When an ultrathin sheet of TiSnS3Se is calculated with HSE06 (remark: doubtful), the E_vac − E_CBM is 6.21 eV.
We ran r2SCAN+SOC on La3Ti2N6 [I4/mmm] (remark: doubtful: it includes the strain energy of another functional's geometry) and found that its enthalpy of formation is -1.64 eV per atom.
When a slab cut parallel to the (0001) plane of Ti6Bi2N (~14 Å thick, indexed on the ordered crystal's axes) is calculated with HSE06, the work function Φ is 3.97 eV.
We ran r2SCAN on a neutral As monovacancy (site 3 of 5) in In6As5Sb [C2] (relative to the pure elements, supercell of 36 atoms) and found that its formation enthalpy is 2.84 eV.
We ran r2SCAN+D3(BJ) on Cl substituting for I (3-fold site) in SrI2 [Pbca] (1 in 16) and found that its substitution energy is -0.80 eV.
We ran BEEF-vdW on Na3CrSiCO7 [P2_1/m] and found that its average electron effective mass is 3.47 m₀.
We ran optB88-vdW on WTiMo2Se8 [Pmm2] and found that its mean density of states in a window of roughly ±0.4 eV centred on EF is 0.368 states/eV per atom.
When magnesium sulfide(001) [P4_2/mnm] (10.2 Å thick film) is calculated with HSE06, the calculated bandgap energy is 4.21 eV.
When BaHfAs2(11-20) [R-3m] (8.0 Å thick film) is calculated with r2SCAN, the E_vac − E_CBM is 2.94 eV.
We ran PBEsol+DMFT on Ca-site Na in CaCrMnP2 [I-4m2] (1 of 5 replaced) and found that its largest local d moment surviving at long times in the paramagnet is 1.575 Bohr magnetons and its maximum short-time (τ = 0) d-shell moment is 2.383 Bohr magnetons.
We ran r2SCAN+SOC on Y3MoC3 [Cmcm] and found that its mean density of states in a window of roughly ±0.4 eV centred on EF is 0.410 states/eV per atom.
When a neutral Y monovacancy in Y2Cu2Ga [C2/m] (relative to the pure elements, supercell of 35 atoms) is calculated with r2SCAN+SOC (remark: doubtful: it includes the strain energy of another functional's geometry), the formation enthalpy is 1.94 eV.
We ran r2SCAN on Sn3Ge7Si6 [Cm] and found that its lattice constant a is 26.72 Å, its lattice parameter b is 4.065 Å and its lattice constant c is 7.049 Å.
When a neutral C monovacancy (next to 2 Hf and 4 Ti) in HfTi4C5 [C2/m] (30-site supercell) is calculated with PBEsol, the mean density of states in a window of roughly ±0.4 eV centred on EF is 0.204 states/eV per atom.
We ran r2SCAN on neutral antisite Ga on the Zn sublattice in Mg3ZnGa4 [P-1] (relative to the pure elements, supercell of 32 atoms) and found that its formation enthalpy is -0.11 eV.
When a neutral Ga monovacancy in CaAu2GaAl [P4/nmm] (relative to the pure elements, supercell of 30 atoms) is calculated with PBEsol (remark: doubtful), the formation enthalpy is 1.39 eV.
We ran PBEsol on a slab cut parallel to the (100) plane of RuZn3 (roughly 7 Å in thickness, outermost Zn sites occupied by Ag) and found that its work function Φ is 4.59 eV.
We ran EAM (force field) on Pt5Pd4(010) [Immm] (8.3 Å thick film) and found that its specific surface energy is 2.21 J m⁻².
We ran PBEsol on Sn substituting for S (site 1 of 2) in Sc2S3 [Fddd] (1 in 24) (remark: doubtful: this method may have relaxed the cell to another structure than the given one) and found that its M_tot per cell is 0.165 Bohr magnetons and its highest spin magnetic moment among all atomic sites is 0.039 Bohr magnetons.
When Sr2AuSb(110) [Fm-3m] (8.2 Å thick film) is calculated with PBEsol, the ionization potential is 3.14 eV.
We ran PET-OMat-S (machine-learned potential) on EuHg [Pm-3m] and found that its atomic volume is 29.6 Å^3/atom. In the lab, EuHg (Pm-3m) shows a volume of 29.21 Å³/atom (diffraction).
When Sn2SbAsSTe4 [C2/m] is calculated with MACE-MPA-0 (machine-learned potential) (remark: doubtful: it includes the strain energy of another functional's geometry), the energy relative to the composition-weighted average of Sn2Sb2STe4 and Sn2As2STe4 in their P-3m1 forms is 4.875 meV per atom.
We ran MACE-MPA-0 (machine-learned potential) on Fe2AlSi [P4/mmm] and found that its G_Hill is 129.3 GPa, its aggregate Young's modulus Y (VRH) is 325.7 GPa, its C11 is 367.4 GPa, its C12 is 151.5 GPa, its C13 is 159.6 GPa and its C33 is 356.1 GPa.
When Sn4Ge6S2TeSe7 [Pm] is calculated with HSE06 (remark: doubtful: it includes the strain energy of another functional's geometry), the energy relative to the composition-weighted average of Sn2Ge3SSe4 and Sn2Ge3STe4 in their R3m forms is 1.722 meV per atom.
We ran r2SCAN+rVV10 on Se substituting for Cl in a sheet of CoO8Cl2 (1 in 6) and found that its calculated maximum bandgap in the neighbourhood of the Fermi energy is 1.237 eV and its calculated occupied-unoccupied gap is 0.000 eV.
We ran PBEsol on Ag substituting for Cu in MgCuO2 [Cmme] (1 in 8) and found that its mean density of states in a window of roughly ±0.4 eV centred on EF is 0.273 states/eV per atom.
We ran rSCAN on magnesium metavanadate [C2/m] (remark: doubtful: this method may have relaxed the cell to another structure than the given one) and found that its atomic volume is 12.8 Å^3/atom. Experiment gives it a volume of 11.28 Å³/atom (diffraction).
We ran HISS on an ultrathin sheet of rhenium ditelluride and found that its E_vac − E_CBM is 3.59 eV.
We ran PBEsol on Mn2PtNi6 [C2/m] and found that its mass density is 10.69 g/cm3, its mean nearest-neighbour distance is 2.457 Å, its lattice constant a is 7.996 Å, its lattice parameter b is 3.569 Å, its lattice constant c is 7.554 Å and its conventional unit cell angle β is 108.7 degrees.
We ran r2SCAN on MgCd2ZnO4 [P2/m] and found that its lattice constant a is 5.451 Å, its lattice parameter b is 3.147 Å and its lattice constant c is 5.553 Å.
When BaAu3Bi3(0001) [P6_3/m] (9.6 Å thick film) is calculated with HSEsol+SOC, the calculated bandgap energy is 0.00 eV.
We ran LDA on Rh-site Ag in HfZrMoRh [F-43m] (1 of 8 replaced) and found that its mean density of states in a window of roughly ±0.4 eV centred on EF is 0.796 states/eV per atom.